First-principles data

## La₆UN₈ (Fm3̄m)
DFT (r2SCAN) results
enthalpy of formation: -1.53 eV per atom

## Zr₂(CN₂)N₂ (P3̄m1)
DFT (r2SCAN) results
shear modulus G: 32 GPa
Young's modulus E: 89 GPa

## SrTi16V7O40 (P-1)
r²SCAN+U results
density: 4.38 g cm⁻³
E_hull (compound itself excluded from the hull): 42 meV/atom

## cubic HgF₂
r²SCAN+rVV10 results
net magnetization: 0.00 μ_B/atom

## Ta₂RuAu (P4/mmm)
DFT (r2SCAN) results
calculated bandgap: 0.00 eV

## Ti4GeN2 (Cmcm), (130) surface
DFT (r2SCAN) results
work function φ: 3.79 eV

## RbScO₂ (R3̄m)
DFT (r2SCAN) results
enthalpy of formation: -2.93 eV per atom

## BiCuO₃ (R3c)
DFT (r2SCAN) results
highest magnetic moment on any atom: 0.75 μ_B
magnetic polarization J: 0.00 T
magnetic energy difference ΔE = E_other − EFM (lowest-energy other order): -116 meV per magnetic atom

## Zr2RuPd2Pb2 (I4/mmm)
DFT (r2SCAN) results
net magnetization: 0.00 μ_B/atom

## Fe₃Pt (P4/mmm)
DFT (r2SCAN) results
K0: 198 GPa

## GeMo₂Te₄Cl₂ (P3̄m1)
hybrid DFT (HSE06) results
calculated bandgap: 1.23 eV

## Sr₂ZrGeO₆ (I4/m), H interstitial
DFT (r2SCAN) results
single-atom hydrogen binding energy in the host: -3.17 eV
partial atomic volume of a single added H atom: 3.9 Å³
change in total magnetization of the cell upon insertion of one H atom: 1 μ_B

## HgZnIn₄Se₈ (F4̄3m)
r²SCAN+rVV10 results
volume per atom: 25.6 Å^3/atom

## alpha-ThSi2-type LaSi₂ (I4₁/amd), (103) surface
DFT (r2SCAN) results
work function φ: 4.03 eV

## Ta₄Pd (I4/mmm)
DFT (r2SCAN) results
enthalpy of formation: -0.10 eV per atom

## Ta₃NbS₆ (P6₃22)
r²SCAN+rVV10 results
highest magnetic moment on any atom: 1.10 μ_B
magnetic polarization J: 0.00 T
magnetic energy difference ΔE = E_other − EFM (lowest-energy other order): -20 meV per magnetic atom

## PdO₂ (Pnnm)
r²SCAN+rVV10 results
volume per atom: 10.9 Å^3/atom

## Ca₄CdO₅ (C2/m)
DFT (r2SCAN) results
volume per atom: 13.6 Å^3/atom

## LaPaO₄ (I4₁/amd)
DFT (PBEsol) results
density: 8.76 g cm⁻³
E_hull (compound itself excluded from the hull): 30 meV/atom

## A15 Ta₃Ge (Pm3̄n)
PBEsol, with faces that a learned potential relaxed and DFT didn't results
formation energy of a 5 nm nanoparticle from MLIP-relaxed slabs (no DFT relaxation): 0.108 eV per atom

## NaAg3O4 (Pm-3n), neutral O vacancy, O-rich
DFT (r2SCAN) results
energy of formation: 1.04 eV

## spinel CoCr₂O₄ (Fd3̄m)
DFT (r2SCAN) results
density: 5.24 g cm⁻³
E_hull (compound itself excluded from the hull): -42 meV/atom
cohesive energy per atom: 5.42 eV per atom
lab value: density 5.24 g/cm³ (spinel, X-ray density)

## D019 MoRh3 (P63/mmc)
DFT (r2SCAN) results
volume per atom: 14.0 Å^3/atom
lab value: volume 14.02 Å³/atom (diffraction)

## Ba₂CdSeO₆ (Fm3̄m), (311) surface
DFT (r2SCAN) results
remark: may be polar
E_surf: 1.23 J m-2